Simulation summary

Compound & Symmetry & System & Method & Volume [Å³/atom] & experiment \\
\hline
Zn$_{2}$FeCr$_{3}$O$_{8}$ & R$\bar{3}$m & - & r²SCAN+U & 10.4 & - \\
BiMnRuO$_{6}$ & P312 & - & DFT-r2SCAN & 12.2 & - \\
CdZn3Te4 & Cm & - & DFT-HSE06 & 30.5 & - \\
RbLaOsO$_{4}$ & P4/nmm & - & DFT-r2SCAN & 15.4 & - \\
GeO$_{2}$ & I4$_{1}$32 & - & DFT-PBE & 32.4 & GeO2 (P42/mnm): volume = 9.20 Å³/atom (diffraction) \\
CuBe2AlSe4 & P2221 & - & DFT-HSE06 & 19.4 & - \\
Cs$_{2}$AgCuF$_{6}$ & P4$_{2}$/mnm & - & DFT-r2SCAN & 16.6 & - \\
BeSO4 & Pc & - & DFT-r2SCAN & 11.5 & BeSO4 (I-4): volume = 11.59 Å³/atom (diffraction) \\
AgSbCl6 & R-3 & - & DFT-r2SCAN & 25.9 & - \\
K2Sn2S5 & C2/c & - & DFT-PBE & 27.9 & - \\
scheelite-type NaIO$_{4}$ & - & - & DFT-PBE & 15.1 & volume = 14.18 Å³/atom (diffraction) \\
TiNiAs & Pnma & - & DFT-r2SCAN & 13.6 & - \\
HoMgHO$_{2}$ & R3m & - & DFT-r2SCAN & 12.6 & - \\
cubic CsCdCl$_{3}$ & - & - & r²SCAN+rVV10 & 28.4 & volume = 28.12 Å³/atom (diffraction) \\
CuAs$_{2}$O$_{6}$ & C2/m & - & DFT-r2SCAN & 9.9 & - \\
Zr$_{6}$CoPd$_{2}$ & I4/mcm & - & DFT-r2SCAN & 19.6 & - \\
KAlO$_{2}$ & I$\bar{4}$2d & - & DFT-r2SCAN & 14.4 & KAlO2 (Pbca): volume = 14.35 Å³/atom (diffraction) \\
LaAu$_{3}$I$_{6}$ & R$\bar{3}$ & - & r²SCAN+rVV10 & 38.9 & - \\
KBH4S4 & Cc & - & DFT-r2SCAN & 19.8 & - \\
Ba$_{2}$CuAlS$_{4}$ & Fddd & - & DFT-PBE & 24.9 & - \\
In$_{2}$Cr$_{6}$Se$_{5}$S$_{7}$ & Imm2 & - & DFT-r2SCAN & 21.6 & - \\
RbKO & P4/nmm & - & DFT-r2SCAN & 22.2 & - \\
Ba$_{2}$CoPtO$_{6}$ & C2 & - & r²SCAN+U & 14.4 & - \\
NaGaSeS & Cc & - & r²SCAN+rVV10 & 23.6 & - \\
Al$_{5}$MoN$_{4}$ & P3m1 & spin polarization neglected & DFT-r2SCAN & 11.9 & - \\
Pd$_{3}$CuZn$_{2}$ & P4/mmm & - & DFT-r2SCAN & 13.6 & - \\
Li$_{2}$ZnS$_{2}$ & R3m & spin polarization neglected & DFT-r2SCAN & 17.5 & - \\
MgIn$_{3}$ & P6$_{3}$/mmc & - & DFT-PBE & 25.7 & - \\
MoCrC$_{2}$ & P$\bar{6}$m2 & - & DFT-PBE & 9.4 & - \\
Nb4FeSi & P4/mcc & - & DFT-r2SCAN & 16.2 & - \\
SrLaCuO4 & I4mm & no spin & DFT-r2SCAN & 13.1 & - \\
Na$_{2}$CuFeO$_{4}$ & R$\bar{3}$m & - & r²SCAN+U & 10.3 & - \\